Compound & Symmetry & Case & Functional & Remark & Result & lab value \\
\hline
Al$_4$Cr$_2$O$_9$ & Pbam & - & PBE+U & - & largest atomic spin magnetic moment 3.040 μB & - \\
Hf6TaCo3C8 & P6/mmm & - & DFT-PBE & - & largest atomic spin magnetic moment 0.940 μB & - \\
sodium ferrate & Cmcm & alternating spin-up and spin-down (001) planes & DFT (r2SCAN) & - & largest atomic spin magnetic moment 1.259 μB; relative energy vs. the run started from ferromagnetic order -6.80 meV per Fe atom & - \\
VTi$_2$Li$_3$O$_6$ & C2/m & - & PBE+U & - & largest atomic spin magnetic moment 2.420 μB & - \\
TiFe$_5$O$_8$ & R$\bar{3}$m & in the Fe$_5$NiO$_8$ lattice & DFT-PBE & - & largest atomic spin magnetic moment 3.494 μB & - \\
nickel tungstate & P2/c & +3% uniaxial strain parallel to [100] & DFT (r2SCAN) & not the ground state & largest atomic spin magnetic moment 1.653 μB; ΔE vs. the undeformed cell 4.859 meV/atom; σ (uniaxial, tension positive) 4.951 GPa & NiWO4 (P2/c): ordered moment 2.25 μB (for Ni, by neutron diffraction, on a single crystal) \\
Mn4V3PbO12 & R-3 & - & PBE+U & - & largest atomic spin magnetic moment 4.510 μB & - \\
α-HMnO$_2$ & - & - & DFT-PBE & doubtful & largest atomic spin magnetic moment 2.934 μB & - \\